Computed values

Crystal, Symmetry, System, experiment, Theory, Remark, Result
Ag6 Au1 Pd1, P4/mmm, -2% [001] uniaxial strain, -, EAM (force field), -, "E_strain 1.122 meV per atom; σ (uniaxial, tension positive) -1.063 GPa"
Hf1 O6 Ti2, P-3m1, -, -, LDA, -, average electron effective mass 1.10 m_e
Mg1 O4 Zn3, Pm, [100]–[001] shear strain: +3%, "Mg0.25Zn0.75O (alloy, wurtzite, P63mc): band gap = 3.8 eV (film, 300 K, optical absorption)", LDA, -, calculated bandgap energy 1.21 eV
Bi3 Sb1 Te6, R3m, -, -, PBE+D3(BJ), -, volume 33.1 Å^3/atom
Ni2In3V3O14, P31m, -, -, PBE+U, -, volume 14.7 Å^3/atom
diantimony tritelluride, R-3m, (0001)-plane biaxial strain: -1%, "unstrained Sb2Te3 (rhombohedral, R-3m): highest zone-centre phonon = 165 cm⁻¹ (Raman spectroscopy)", PBE+D3(BJ), without LO-TO splitting, highest-frequency Γ mode without LO–TO splitting 171 cm-1
wurtzite zinc monoselenide, -, -, band gap = 2.8 eV (wurtzite), HSE06@PBE, -, calculated minimum direct band gap 2.171 eV
NaCu3Ru2S6, C2/m, -, -, PBE, -, formation energy per atom -0.28 eV per atom
Al3 C3 Sc1, P63/mmc, (0001)-plane biaxial strain: +0.75%, unstrained Al3 C3 Sc1 (P63/mmc): volume = 11.68 Å³/atom (diffraction), PET-OMAD-S (machine-learned potential), -, volume 11.6 Å^3/atom
AlB2-type HfB2, P6/mmm, -, -, optB88-vdW, without LO-TO splitting, highest-frequency Γ mode without LO–TO splitting 785 cm-1
Mo4 S5 Se3, P3m1, (0001)-plane biaxial strain: -2.4%, -, PBE+D3(BJ), -, a-axis lattice constant 3.119 Å; c 24.86 Å; density 6.192 g/cc; average distance from each atom to its closest neighbor 2.418 Å; minimum first-shell distance around Se 2.508 Å; longest Se bond length in the first coordination shell 2.509 Å
Bi3 Fe2 Ni1 O9, C2/m, -, -, r2SCAN, -, magnetic moment per atom 0.00 μ_B/atom
trimolybdenum silicide, Pm-3n, keeping the Cr3Si lattice, -, PBE, -, average distance from each atom to its closest neighbor 2.322 Å; average distance from the Mo site to its 14 nearest neighbors 2.621 Å
As3 Ga3 In1 Sb1, Amm2, [010]–[100] shear strain: +1.5%, -, SevenNet-0 (machine-learned potential), without LO-TO splitting, highest-frequency Γ mode without LO–TO splitting 210 cm-1
Al2 Bi1 P1, R-3m, keeping the Al2PSb lattice, -, PBEsol, -, average distance from each atom to its closest neighbor 2.597 Å; average distance from the Bi site to its 6 nearest neighbors 2.910 Å
Cs2 Cu1 F6 Sb1, P4/mmm, -, -, SevenNet-0 (machine-learned potential), -, Voigt–Reuss–Hill shear modulus 14.64 GPa; Hill Young's modulus E_H 37.87 GPa; C11 85.81 GPa; C12 28.65 GPa; C13 17.95 GPa; C33 26.09 GPa
Se6 Si1 W6 Zn1, P-6, -, -, PET-OMAD-S (machine-learned potential), -, formation energy per atom -0.06 eV per atom
La3Sc2N5, C2/m, -, -, MACE-MPA-0+D3(BJ) (machine-learned potential), -, volume 15.2 Å^3/atom
GST-124, -, "two-dimensional structure, uniaxial strain ε_yy = +1%, y in-plane and ⊥ shortest lattice vector", -, PBEsol, -, E_strain 0.491 meV per atom; uniaxial membrane stress (negative in compression) 0.893 N/m
Mg3 S3 Se4 Zn4, Imm2, (001)-plane biaxial strain: -3%, -, vdW-DF-cx, -, volume 22.9 Å^3/atom
Al3 Fe1 La2, R-3m, -, -, LDA, -, magnetic moment per atom 0.34 μ_B/atom
Cd1 Mg1 Te6 Zn4, C2, -, -, PBE0@PBE, -, calculated minimum direct band gap 2.837 eV
Cs3LaBr6, Fm-3m, on the lattice of Cs3YBr6, -, r2SCAN, doubtful, hole conductivity effective mass (directional harmonic mean) 2.405 m_e
Mg2Sn3O8, C2/m, -, -, PBEsol, -, average distance from the Mg site to its 5 nearest neighbors 2.113 Å